Calculated properties

Formula & Symmetry & System & Method & Remark & Result & measured \\
\hline
LaNiGe & P6_3/mmc, hexagonal & - & DFT (LDA) & - & electronic density of states near the Fermi level (within about 0.4 eV) 0.886 states/eV per atom & - \\
Yb9Si14Ge & R3, rhombohedral & - & optB88-vdW & - & electronic density of states near the Fermi level (within about 0.4 eV) 0.381 states/eV per atom & - \\
LaCo3Ga2 & P6/mmm, hexagonal & - & r²SCAN+rVV10 & - & electronic density of states near the Fermi level (within about 0.4 eV) 0.703 states/eV per atom; electron spin polarization in an energy window around EF -39.75 %; maximum atom-resolved spin moment 1.727 Bohr magnetons & - \\
HfTa2AlC4 & P1, triclinic & - & MACE-MPA-0 (machine-learned potential) & - & ΔHf -0.5 eV per atom & - \\
Ba2Au(100) slab & I4/mcm, tetragonal & 11.8 Å thick film & DFT-r2SCAN & - & electronic density of states near the Fermi level (within about 0.2 eV) 0.834 states/eV per atom & - \\
BaBi2O6(10-11) slab & P-31m, trigonal & 7.4 Å thick film & DFT-r2SCAN & - & VBM depth below vacuum 6.7 eV & - \\
L21 ZrRu2Sn & - & substitutional In on the Sn site, 1 out of 8 & DFT-PBEsol & - & electronic density of states near the Fermi level (within about 0.4 eV) 0.303 states/eV per atom & - \\
Ta4FeRh & P4/mcc & (101) surface, 3.9 Å film & DFT-r2SCAN & - & electronic density of states near the Fermi level (within about 0.2 eV) 0.988 states/eV per atom & - \\
demicheleite-(I) (BiSI) & Pnma & neutral S interstitial, 24-atom cell & HSE06@PBE & - & theoretical max. energy gap near EF 1.890 eV; theoretical occupied-unoccupied gap 1.890 eV & undoped BiSI (Pnma): band gap = 1.63 eV (band-edge photoluminescence peak at room temperature) \\
Mo2CrRuN4 & P-3m1, trigonal & substitutional O on the N site (next to 3 Mo and 3 Ru), 1 out of 16 & mBEEF & - & electronic density of states near the Fermi level (within about 0.4 eV) 0.551 states/eV per atom; electron spin polarization in an energy window around EF -15.26 %; net spin magnetization integrated over the cell 10.32 Bohr magnetons; maximum atom-resolved spin moment 2.586 Bohr magnetons & - \\
RuIrCo3(010) slab & Imm2, orthorhombic & 5.3 Å thick film & DFT-r2SCAN & doubtful: it includes the strain energy of another functional's geometry & surface energy σ 2.4 J m⁻² & - \\
cubic CaSiO3 perovskite & - & - & DFT-HSE06 & - & volume per atom 9 Å³/atom & CaSiO3 (P-1): volume = 13.23 Å³/atom (diffraction) \\
Ba2MnZn2As2O2 & I4/mmm & neutral As vacancy, 36-atom cell & PBEsol+DMFT & - & highest long-lived on-site d-electron moment in the paramagnetic (PM) phase 4.690 Bohr magnetons; largest instantaneous d-electron local moment 4.720 Bohr magnetons & - \\
InGa2P2Sb & Imm2, orthorhombic & substitutional Si on the P site (next to 4 Ga), 1 out of 10 & r²SCAN+rVV10+SOC & doubtful: it includes the strain energy of another functional's geometry & ΔE_sub 1.1 eV & - \\
TiTa2Nb2(110) slab & C2/m, monoclinic & 8.7 Å thick film & DFT-PBEsol & - & electronic density of states near the Fermi level (within about 0.2 eV) 1.461 states/eV per atom & - \\
SrCu2As2 & P4/nmm, tetragonal & - & DFT (LDA) & - & electronic density of states near the Fermi level (within about 0.2 eV) 0.352 states/eV per atom & - \\
Fe4CoPt & P2/m & - & DFT-r2SCAN & - & electronic density of states near the Fermi level (within about 0.4 eV) 0.596 states/eV per atom; electron spin polarization in an energy window around EF -56.07 %; maximum atom-resolved spin moment 2.980 Bohr magnetons & - \\
MoCo3Si5 & I-4m2, tetragonal & - & DFT (LDA) & - & electronic density of states near the Fermi level (within about 0.4 eV) 0.304 states/eV per atom & - \\
BaLaTi2O5 & P4/mmm, tetragonal & substitutional Hf on the Ba site, 1 out of 4 & PET-OMAD-S (machine-learned potential) & - & ΔE_sub 3.1 eV & - \\
TaNb2O6 & P42/mnm & - & SevenNet-0 (machine-learned potential) & - & volume per atom 12 Å³/atom & - \\
Ni6Zn2C(111) slab & Fm-3m, cubic & 12.5 Å thick film & DFT-r2SCAN & - & work function 5.2 eV & - \\
V3C2 & R-3c, rhombohedral & - & DFT-r2SCAN & - & electronic density of states near the Fermi level (within about 0.4 eV) 0.548 states/eV per atom & - \\
NaRhSe2 & R3m, rhombohedral & substitutional Cl on the Se site (site 1 of 2), 25% Cl doping & MGGAC & - & net spin magnetization integrated over the cell 1 Bohr magnetons; maximum atom-resolved spin moment 0.888 Bohr magnetons & - \\
Cs3Ag2Cl3Br2 & I4/mmm & (100) surface, 5.1 Å film & BEEF-vdW & - & electron affinity χ 2.9 eV & - \\
ZrRuRhGa & F-43m & - & DFT-r2SCAN & - & volume per atom 15 Å³/atom & - \\
HfPt2Ni & P4/mmm & - & DFT-r2SCAN & - & a-axis lattice constant 3.937 Å; unit-cell parameter c 3.879 Å & - \\
CaBiS2Cl(100) slab & C2/m, monoclinic & 19.7 Å thick film & BEEF-vdW & - & VBM depth below vacuum 5.6 eV & - \\
Ti10Ge3Si3 & Amm2, orthorhombic & - & vdW-DF-cx & - & electronic density of states near the Fermi level (within about 0.4 eV) 0.726 states/eV per atom & - \\
PbSn2SSe2(110) slab & I4/mmm, tetragonal & 5.9 Å thick film & DFT-PBEsol & - & surface energy σ 0.2 J m⁻² & - \\
BaIn4Ge2(001) slab & P4_2/mnm, tetragonal & 11.2 Å thick film & DFT-HSE06 & - & theoretical bandgap 0.0 eV & - \\
Pd2NiSb6 & P-31m, trigonal & - & DFT-PBEsol & - & volume per atom 23 Å³/atom & - \\
FrRb2TaTe4 & I-42m & (001) surface, 9.2 Å film & DFT-r2SCAN & - & electron affinity χ 3.2 eV & - \\